Calculated properties

Experiment gives SnO2 (Pbcn) a band gap of 3.74 eV (film, optical transmission).
Q: What does vdW-DF-C09 give for α-PbO2-type SnO2?
A: The calculated bandgap is 1.14 eV.

Task: estimate the DFT (LDA) result for trigonal Ga2Ni3Mn in P-3m1, #164 (++− spin pattern).
Answer: calculated bandgap 0.00 eV

Q: What does DFT-HSE06 give for InAlBi2 in Amm2?
A: The calculated bandgap is 0.00 eV.

Task: estimate the vdW-DF2 result for monoclinic C2H6Hg in P21/c, #14.
Answer: calculated bandgap 4.34 eV